First-principles data

Task: estimate the PBEsol result for PbZnSe₂ (#156).
Answer: crystal density 7.775 g cm⁻³, mean NN distance 2.785 Å, a 3.986 Å, lattice constant c 20.05 Å and mean distance d_avg of the 6 nearest atoms from the Se site 2.852 Å

Q: What does PBE give for Fe₆Co₆PtNi (#99)?
A: The net magnetization is 2.01 μB per atom.

Task: estimate the PBE result for Na₂TaNbO₆ (#146).
Answer: a 5.544 Å, lattice constant c 13.82 Å, crystal density 5.628 g cm⁻³ and mean NN distance 2.026 Å

Q: What does PBEsol give for CeB3C3 (R3m) (+3% biaxial strain in the (0001) plane) (remark: doubtful)?
A: The average DOS within approximately ±0.2 eV of the Fermi level is 0.591 states/eV per atom and the DOS spin polarization near E_F is 37.64 %.

Q: What does HSEsol give for Gd2O3 (Ia-3)?
A: The net magnetization is 2.80 μB per atom.

Q: What does PBEsol give for TiO₂ (#137) (on the lattice of HfO2)?
A: The mean NN distance is 1.944 Å and the mean distance d_avg of the 4 nearest atoms from the Ti site is 1.944 Å.

When ZnO (P63mc) is measured, the band gap is 3.2 eV (bulk).
Task: estimate the LDA result for ZnO.
Answer: computed lowest direct band-gap energy E_dir 0.736 eV

Q: What does PBE give for In3O4 (Fd-3m)?
A: The average DOS within approximately ±0.4 eV of the Fermi level is 0.187 states/eV per atom.

In the lab, Si0.5Ge0.5 (diamond-type random alloy, Fd-3m) shows a highest zone-centre phonon of 490 cm⁻¹ (film, 300 K, Raman scattering).
Task: estimate the GFN1-xTB (tight binding) result for SiGe (Pmma) (remark: without LO-TO splitting).
Answer: top zone-centre optical mode 433 cm^-1

Task: estimate the r2SCAN result for Nb₂Al₃C₄ (#194).
Answer: crystal density 5.185 g cm⁻³, mean NN distance 2.056 Å, a 3.289 Å, lattice constant c 21.52 Å and mean distance d_avg of the 6 nearest atoms from the Nb site 2.333 Å

Task: estimate the rev-vdW-DF2 result for HfSi₂ (#139).
Answer: average DOS within approximately ±0.2 eV of the Fermi level 0.692 states/eV per atom, mean Fermi velocity ⟨v_F⟩ 5.399 10⁵ m/s and energy relative to the Cmcm phase 248.5 meV per atom

Q: What does r2SCAN+D3(BJ) give for WTiS₂Se₂ (#156) (remark: doubtful)?
A: The average DOS within approximately ±0.2 eV of the Fermi level is 0.174 states/eV per atom.

Measurements on unstrained NiAl (Pm-3m) find a Poisson's ratio of 0.307.
Q: What does PBE give for NiAl (#123) (on the lattice of TiAl)?
A: The elastic stiffness c13 is -0.20 GPa, the elastic stiffness c33 is 46.64 GPa, the elastic stiffness c44 is 13.43 GPa, the largest local spin magnetic moment μ_spin is 0.000 Bohr magnetons, the Poisson's ratio ν_H in the Hill approximation is 0.190 and the v_L (polycrystal) is 3.621 km s⁻¹.

Q: What does AM05 give for Ba₃Pb₂O₇ (#69) (on the lattice of Ba3Ti2O7)?
A: The computed lowest direct band-gap energy E_dir is 1.188 eV.

Q: What does GLLB-SC give for Ta₂O₅ (#59) (+3% uniaxial strain along [001], other dimensions held)?
A: The CBM effective mass is 0.67 mₑ.

Task: estimate the GW (G0W0@PBE) result for NaYAsBr (#160).
Answer: computed E_gap 2.89 eV